DFT results

With DFT (PBEsol), we obtain for Ti3Hf [Cmcm] a volume per atom of 18 Å³/atom.

With PET-OMat-S (machine-learned potential), we obtain for LaScZn8Ga4 [C2/m] a volume per atom of 18 Å³/atom.

Calculations on HfPt2Si2 [I4/mmm] with PET-MAD-S 1.6 (machine-learned potential) yield a volume per atom of 16 Å³/atom.

Calculations on BaSr3O8 [Pmm2] with SevenNet-0 (machine-learned potential) yield a volume per atom of 19 Å³/atom.

With DFT (r2SCAN), we obtain for CsRbNa2Zn2S4 [C2] a volume per atom of 26 Å³/atom.

Calculations on MnCo3Al2 [P4/mmm] with PET-OMat-S (machine-learned potential) yield a volume per atom of 12 Å³/atom.

Calculations on Mn8Si [I4/mmm] with DFT (r2SCAN) yield a volume per atom of 11 Å³/atom.

With DFT (r2SCAN), we obtain for L10 VPt a volume per atom of 14 Å³/atom. In experiments on it, the volume is 14.08 Å³/atom (diffraction).

With DFT (PBEsol), we obtain for BaSr2Fe2Si4O14 [C2] a volume per atom of 13 Å³/atom.

Calculations on BaAgSi [P63/mmc] with DFT (r2SCAN) yield a volume per atom of 28 Å³/atom.

With PET-MAD-S 1.6 (machine-learned potential), we obtain for AgTlS2 [C2/m] a volume per atom of 21 Å³/atom.

With DFT (PBEsol), we obtain for Zr2SbO2 [Fmmm] (remark: doubtful: it relaxed to a cell whose proportions differ from the given one's by over 8%) a volume per atom of 15 Å³/atom.

Calculations on Y3GeTe2 [Immm] with DFT (r2SCAN) yield a volume per atom of 28 Å³/atom.

With DFT (PBEsol), we obtain for Ti3VC2P2 [P3m1] a volume per atom of 12 Å³/atom.

Calculations on BaMgAgAl [R3m] with DFT (PBEsol) yield a volume per atom of 28 Å³/atom.

With TM, we obtain for Sn2PbP2Se6 [P-3] (remark: doubtful: the cell isn't fully relaxed) a volume per atom of 27 Å³/atom.

With DFT (PBEsol), we obtain for Ir10CoAu [C2/m] a volume per atom of 14 Å³/atom.

With PET-MAD-S 1.6 (machine-learned potential), we obtain for Ga5N2P2Sb [R3m] a volume per atom of 18 Å³/atom.

Calculations on VMoF6 [R-3] with DFT (r2SCAN) yield a volume per atom of 13 Å³/atom.

Calculations on MgZr6Sn [P-6m2] with DFT-LDA yield a volume per atom of 21 Å³/atom.

Calculations on Cs2PoAt6 [Fm-3m] with PET-MAD-S 1.6 (machine-learned potential) yield a volume per atom of 53 Å³/atom.

With hybrid DFT (HSE06), we obtain for KTlO [C2/m] a volume per atom of 24 Å³/atom. As measured, it has a volume of 23.41 Å³/atom (diffraction).

Calculations on Mn2Co2Ni5 [C2/m] with DFT (PBEsol) yield a volume per atom of 11 Å³/atom.

Calculations on Ga6PSb4As [C2] with PBE0-1/3 yield a volume per atom of 26 Å³/atom.

Calculations on HfPtSi [Pnma] with vdW-DF3-opt1 yield a volume per atom of 16 Å³/atom. Measurements on HfPtSi (Pnma) find a volume of 15.91 Å³/atom (diffraction).

Calculations on CsKNa2Te2 [P-3m1] with DFT (PBEsol) yield a volume per atom of 36 Å³/atom.

With DFT (PBEsol), we obtain for BaCo2Ga5 [Immm] a volume per atom of 18 Å³/atom.

Calculations on SrTaNO2 [Ima2] with DFT (r2SCAN) yield a volume per atom of 13 Å³/atom.

Calculations on AlGaO2 [Imm2] with DFT-LDA (remark: doubtful: it relaxed to a cell whose proportions differ from the given one's by over 8%) yield a volume per atom of 13 Å³/atom.

With DFT (PBEsol), we obtain for Ga2S3 [I41md] a volume per atom of 24 Å³/atom. Measurements on Ga2S3 (Cc) find a volume of 21.34 Å³/atom (294 K, diffraction).

Calculations on RuNi3Si2 [Pmc21] with DFT (PBEsol) yield a volume per atom of 11 Å³/atom.

Calculations on Zn2Si2AsP3 [C2] with mBEEF (remark: doubtful: the cell isn't fully relaxed) yield a volume per atom of 20 Å³/atom.